compound & space group & case & method & remark & average volume per atom [Å³ per atom] & expt. \\
\hline
InAlPSb & Pmm2 & +1% biaxial strain in the (001) plane & DFT-PBE & - & 28.1 & - \\
Cu3Au-type Pt3Ti & - & - & DFT-r2SCAN & - & 15.1 & volume = 14.80 Å³/atom (diffraction) \\
antiferrodistortive strontium titanium trioxide & - & - & DFT (LDA) & - & 11.5 & volume = 11.84 Å³/atom (diffraction) \\
Li2H & P-3m1 & - & DFT (LDA) & doubtful & 10.7 & - \\
CoAuPO4 & Cmcm & - & PBE+U & - & 11.8 & - \\
AlB2-type TiB2 & P6/mmm & - & DFT-PBEsol & - & 8.4 & volume = 8.59 Å³/atom (diffraction) \\
AlZnRe2Mo2 & Cm & under biaxial strain of +2.4% in the (100) plane & DFT-PBE & - & 15.4 & - \\
Sr3Cr2WO9 & P63/mmc & - & PBE+U & - & 12.9 & - \\
MoTi & Cmmm & [010] axis strained uniaxially by -2.4% & optB88-vdW & - & 15.7 & - \\
AlB2N3 & Cmc2_1 & under biaxial strain of -1.6% in the (010) plane & MACE-MPA-0 (machine-learned potential) & - & 7.2 & - \\
VFeNi6 & Cmmm & - & DFT-PBEsol & - & 10.7 & - \\
4H-carborundum & P6_3mc & [0001] axis strained uniaxially by -0.5% & PET-OMat-S (machine-learned potential) & - & 10.4 & unstrained SiC (R3m): volume = 10.35 Å³/atom (diffraction) \\
Ta2As3P & Cm & [001] axis strained uniaxially by -2% & DFT-PBEsol & - & 17.0 & - \\
zirconium(III) nitride & Fm-3m & pressure: 9 GPa & PET-OMat-S (machine-learned potential) & - & 11.7 & ZrN (Fm-3m) at ambient pressure: volume = 11.99 Å³/atom (diffraction) \\
MoWS2Se2 & P-6m2 & - & GFN1-xTB (tight binding) & - & 18.2 & - \\
AlCuCoTi & P4mm & under biaxial strain of -0.8% in the (001) plane & DFT-PBEsol & - & 12.6 & - \\